First-principles data

We ran PBEsol on Sn2Ge3Si3 (P1, No. 1) and found that its lattice constant a is 4.102 Å, its lattice constant b is 7.110 Å and its lattice constant c is 13.57 Å.
We ran PBEsol on Ir at the Pt position in L12 Pt3Zn (Pm-3m, No. 221) (1 in 24) and found that its lattice constant a is 3.873 Å, its mean distance from the doped site to its 12 nearest neighbours is 2.726 Å and its change in volume per atom is -0.168 %.
We ran PBEsol on Sn at the As position (site 2 of 2) in B5N3As2 (R3m, No. 160) (16.7% Sn) and found that its lattice constant a is 2.881 Å, its lattice constant c is 37.12 Å, its mean distance from the doped site to its 4 nearest neighbours is 2.121 Å and its change in volume per atom is 1.166 %.
When Ti at the Nb position (site 2 of 2) in Nb2AsP (Pc, No. 7) (1 in 16) is calculated with r2SCAN, the lattice constant a is 4.804 Å, the lattice constant b is 4.803 Å, the lattice constant c is 6.272 Å, the mean distance from the doped site to its 6 nearest neighbours is 2.570 Å and the change in volume per atom is -0.161 %.
We ran PBEsol on Ga at the Ta position in Ta3SiC4 (P-43m, No. 215) (16.7% Ga) and found that its lattice constant a is 4.690 Å, its mean distance from the doped site to its 4 nearest neighbours is 2.062 Å and its change in volume per atom is -0.939 %.
When the aluminum indium oxide AlInO3 (P6_3/mmc, No. 194) is calculated with r2SCAN, the lattice constant a is 3.253 Å, the lattice constant c is 11.88 Å, the density is 5.787 g/cm³, the mean distance to the nearest neighbour is 1.937 Å and the shortest distance between two atoms is 1.878 Å.
When Sn at the In position in pyrochlore In2Ge2O7 (1 in 8) is calculated with PBEsol, the lattice constant a is 9.792 Å, the mean distance from the doped site to its 2 nearest neighbours is 2.132 Å and the change in volume per atom is 0.812 %.
We ran PBE on Cd at the In position (site 2 of 4) in In4AlP2As3 (R3m, No. 160) (25% Cd) and found that its lattice constant a is 4.192 Å, its lattice constant c is 53.00 Å, its mean distance from the doped site to its 4 nearest neighbours is 2.603 Å and its change in volume per atom is -0.626 %.
When SnGe9Si2 (P3m1) is calculated with PBEsol, the lattice constant a is 4.020 Å and the lattice constant c is 19.94 Å.
When YPtBi (F-43m) is calculated with r2SCAN, the lattice constant a is 6.706 Å, the density is 10.86 g/cm³, the mean distance to the nearest neighbour is 2.904 Å and the shortest distance between two atoms is 2.904 Å. In the lab, YPtBi (F-43m) shows a = 6.64 Å (half-Heusler (MgAgAs type), single crystal, X-ray diffraction).
When cadmoselite (CdSe) is calculated with PBEsol, the lattice constant a is 4.302 Å, the lattice constant c is 7.021 Å, the density is 5.648 g/cm³, the mean distance to the nearest neighbour is 2.633 Å and the mean distance from Se to its 4 nearest neighbours is 2.634 Å. In experiments on it, a = 4.3 Å (hexagonal, point group 6mm, single crystal) and the density is 5.68 g/cm³ (hexagonal, class 6mm).
When Ge at the Si position in ε-FeSi (P2_13, No. 198) (1 in 16) is calculated with PBE, the lattice constant a is 4.476 Å, the mean distance from the doped site to its 13 nearest neighbours is 2.598 Å and the change in volume per atom is 0.818 %.
We ran LDA on MnRh intermetallic (Pm-3m, No. 221) and found that its lattice constant a is 2.954 Å, its density is 10.17 g/cm³, its mean distance to the nearest neighbour is 2.558 Å and its shortest distance between two atoms is 2.558 Å. Experimentally, MnRh (Pm-3m) has a = 3.051 Å (CsCl type (B2), X-ray diffraction).
When Se at the Te position (5-fold site) in LaOBiTe2 (Cmme, No. 67) (1 in 12) is calculated with PBEsol, the lattice constant a is 5.983 Å, the lattice constant b is 5.997 Å, the lattice constant c is 15.68 Å, the mean distance from the doped site to its nearest neighbour is 2.658 Å and the change in volume per atom is -1.161 %.
We ran r2SCAN on Ag5Pb2O6 (P-31m) and found that its lattice constant a is 5.946 Å and its lattice constant c is 6.468 Å. When it is measured, a = 5.932, c = 6.41 Å (diffraction).
When Zn substituting for In (site 3 of 3) in InAlP2 (Cm) (11.1% Zn) is calculated with r2SCAN, the lattice constant a is 13.26 Å, the lattice constant b is 3.973 Å, the lattice constant c is 11.40 Å, the mean distance from the doped site to its 4 nearest neighbours is 2.407 Å and the change in volume per atom is -1.385 %.
When B substituting for C (site 2 of 5) in Hf2NbTi2C5 (R3m) (6.67% B) is calculated with PBE, the lattice constant a is 3.191 Å, the lattice constant c is 38.88 Å, the mean distance from the doped site to its 6 nearest neighbours is 2.292 Å and the change in volume per atom is 0.679 %.
When Ni at the Co position (next to 6 Co, 1 Ge and 6 Si) in Co4GeSi3 (R3, No. 146) (1 in 16) is calculated with PBEsol, the lattice constant a is 6.258 Å, the lattice constant c is 7.726 Å, the mean distance from the doped site to its 13 nearest neighbours is 2.546 Å and the change in volume per atom is 0.247 %.
We ran PBE on C at the N position in tungsten ruthenium nitride WRuN (P4/nmm, No. 129) (12.5% C) and found that its lattice constant a is 2.837 Å, its lattice constant c is 8.782 Å, its mean distance from the doped site to its 5 nearest neighbours is 2.060 Å and its change in volume per atom is 0.735 %.
When Mo2STe3 (P3m1, No. 156) is calculated with r2SCAN+rVV10, the lattice constant a is 3.444 Å and the lattice constant c is 13.73 Å.
When Hf substituting for Nb in A15 Nb3Al (Pm-3n) (1 in 24) is calculated with PBEsol, the lattice constant a is 5.153 Å, the mean distance from the doped site to its 14 nearest neighbours is 3.019 Å and the change in volume per atom is 0.756 %.
We ran LDA on S substituting for P (next to 4 Nb and 2 Ta) in TaNbP2 (Imm2) (under +0.5% of biaxial strain in the (010) plane ({100} on the underlying tetragonal axes), 1 in 18) and found that its lattice constant a is 3.275 Å, its lattice constant b is 3.311 Å, its lattice constant c is 11.30 Å, its mean distance from the doped site to its 6 nearest neighbours is 2.503 Å and its change in volume per atom is -0.228 %.
When Fe at the Co position (site 1 of 2) in cobalt nickel silicide Co3NiSi8 (Cmmm, No. 65) (1 in 6) is calculated with PBEsol, the lattice constant a is 7.533 Å, the lattice constant b is 10.65 Å, the lattice constant c is 3.764 Å, the mean distance from the doped site to its 8 nearest neighbours is 2.292 Å and the change in volume per atom is 0.179 %.
We ran PBE on the molybdenum germanide MoGe (P6/mmm, No. 191) and found that its lattice constant a is 5.406 Å, its lattice constant c is 4.335 Å, its density is 7.654 g/cm³, its mean distance to the nearest neighbour is 2.676 Å and its shortest distance between two atoms is 2.671 Å.
We ran PBEsol on FeB-type TiSi (Pnma, No. 62) and found that its lattice constant a is 6.454 Å, its lattice constant b is 3.621 Å, its lattice constant c is 4.962 Å, its density is 4.351 g/cm³, its mean distance to the nearest neighbour is 2.467 Å and its shortest distance between two atoms is 2.390 Å. In experiments on it, a = 6.55, b = 3.64, c = 4.99 Å (published cell of synthetic TiSi, on the paper's own axes) and the density is 4.24 g/cm³ (yeite, FeB type, single crystal, calculated from EBSD cell and empirical formula).
When In substituting for Ti in α-Ti (P63/mmc) (1 in 36) is calculated with PBEsol, the lattice constant a is 2.903 Å, the lattice constant c is 4.614 Å, the mean distance from the doped site to its 12 nearest neighbours is 2.902 Å and the change in volume per atom is 0.626 %.
When the lithium silver oxide LiAg3O2 (Ibam, No. 72) is calculated with PBE, the lattice constant a is 6.065 Å, the lattice constant b is 10.01 Å and the lattice constant c is 5.733 Å. Measurements on LiAg3O2 (Ibam) find a = 5.974, b = 9.945, c = 5.694 Å (diffraction, on the paper's own axes).
We ran PBEsol on the magnesium zinc sulfide MgZn2S3 (P3m1, No. 156) and found that its lattice constant a is 3.849 Å, its lattice constant c is 9.480 Å, its density is 3.429 g/cm³, its mean distance to the nearest neighbour is 2.337 Å and its shortest distance between two atoms is 2.318 Å.
We ran rev-vdW-DF2 on As at the Te position (next to 3 W) in niobium tungsten telluride NbWTe4 (P-6m2, No. 187) (1 in 16) and found that its lattice constant a is 3.591 Å, its lattice constant c is 13.73 Å, its mean distance from the doped site to its 3 nearest neighbours is 2.563 Å and its change in volume per atom is -1.670 %.
When C at the B position (site 1 of 2) in scandium niobium boride ScNbB2 (Pmn2_1, No. 31) (1 in 16) is calculated with PBE, the lattice constant a is 3.142 Å, the lattice constant b is 6.462 Å, the lattice constant c is 4.778 Å, the mean distance from the doped site to its 2 nearest neighbours is 1.759 Å and the change in volume per atom is -0.850 %.
When Hf3S4Se2 (P-3m1, No. 164) is calculated with PBE+D3(BJ), the lattice constant a is 3.638 Å and the lattice constant c is 17.60 Å.
We ran LDA on In at the Zn position in cadmium zinc sulfide Cd3ZnS4 (P-43m, No. 215) (25% In) and found that its lattice constant a is 5.703 Å, its mean distance from the doped site to its 4 nearest neighbours is 2.506 Å and its change in volume per atom is 2.666 %.